Computed values

Measurements on Ti (P63/mmc) find a volume of 17.66 Å³/atom (diffraction). With EAM (force field), we obtain for omega-phase Ti a volume of 18.1 Å³ per atom.
Calculations on the lanthanum ruthenium selenide La2RuSe [P4/mmm] with PBEsol yield a volume of 25.7 Å³ per atom.
Calculations on CuPS3 [P4_2/mnm] (external pressure of 4 GPa) with r2SCAN+D4 yield a volume of 18.4 Å³ per atom.
Calculations on the Ta-W compound Ta5W [P4/mmm] with optB86b-vdW yield a volume of 17.5 Å³ per atom.
With r²SCAN, we obtain for the Ca-Zn-Ni-Ru compound Ca4Zn2NiRu3 [Cm] a volume of 20.2 Å³ per atom.
With PET-OMat-S (machine-learned potential), we obtain for SrCaPt2Zn [Imm2] a volume of 22.8 Å³ per atom.
Calculations on SiGeO4 [Pnc2] with SevenNet-0+D3(BJ) (machine-learned potential) yield a volume of 8.5 Å³ per atom.
In experiments on unstrained GeO2 (P42/mnm), the volume is 9.26 Å³/atom (diffraction). With PET-OMAD-S (machine-learned potential), we obtain for alpha-cristobalite GeO2 [P4_12_12] (+0.75% strain applied along the [100] axis) a volume of 14.9 Å³ per atom.
Calculations on Ba2Ag2SeTeCl2 [P4mm] with PBEsol yield a volume of 26.5 Å³ per atom.
Calculations on In4AlP4As [Imm2] with PET-OMAD-S (machine-learned potential) yield a volume of 24.8 Å³ per atom.
With HSEsol, we obtain for the hafnium zirconium titanium oxide Hf2ZrTiO8 [Cmm2] ((001) plane strained biaxially by +1.2%) a volume of 12.0 Å³ per atom.
When unstrained VB2 (P6/mmm) is measured, the volume is 7.82 Å³/atom (diffraction). Calculations on the vanadium boride VB2 [R-3m] (+1.6% strain applied along the [0001] axis) with PBEsol yield a volume of 8.3 Å³ per atom.
Calculations on RbHPo [Amm2] with PET-MAD-S 1.6 (machine-learned potential) yield a volume of 34.0 Å³ per atom.
Calculations on the scandium nickel germanide Sc2Ni2Ge [Immm] ((010) plane strained biaxially by +1%) with HSE06 yield a volume of 15.8 Å³ per atom.
With r²SCAN, we obtain for Ta2Si [I4/mcm] a volume of 16.0 Å³ per atom.
Calculations on the Ir-Pd-Cu-Ga compound IrPdCuGa [F-43m] with r²SCAN yield a volume of 13.5 Å³ per atom.